First-principles data

InO in #139; HSE06; calculated smallest direct band-gap energy Eg,dir 1.64 eV
ordered Sc0.25Ga0.75N in #36; HSE06; calculated smallest direct band-gap energy Eg,dir 3.62 eV; mass per unit volume 5.33 g/cm^3; energy relative to competing phases 118 meV/atom
CuInZrS3 in #63; r2SCANh; calculated smallest direct band-gap energy Eg,dir 1.24 eV; calculated E_gap with SO coupling 1.24 eV; mass per unit volume 4.78 g/cm^3
NaCl-type CdS; r²SCAN; calculated smallest direct band-gap energy Eg,dir 2.39 eV [experiment: CdS (P63mc): band gap = 2.4 eV (bulk)]
LiBiZn7Sn3O16 in P2; HSE06; calculated smallest direct band-gap energy Eg,dir 2.50 eV
ScAl2SiSe4 in #164; HSE06; calculated smallest direct band-gap energy Eg,dir 1.68 eV; calculated E_gap with SO coupling 1.39 eV; mass per unit volume 3.51 g/cm^3; energy relative to competing phases 40 meV/atom
La3GaOS5 in #62; r²SCAN; calculated smallest direct band-gap energy Eg,dir 1.50 eV [experiment: band gap = 2.3 eV (diffuse reflectance)]
ordered Ba0.5Sr0.5TiO3 in #15; HSE06; calculated smallest direct band-gap energy Eg,dir 6.00 eV; calculated E_gap with SO coupling 5.94 eV; mass per unit volume 4.14 g/cm^3; energy relative to competing phases 40 meV/atom [experiment: Ba0.5Sr0.5TiO3 (alloy, Pm-3m): optical gap = 3.2 eV (film, spin-coated at 8000 rpm on Si(100), annealed 850 C, reflectance Tauc plot); Ba0.5Sr0.5TiO3 (alloy, Pm-3m): smallest direct gap = 3.96 eV (film, optical transmittance)]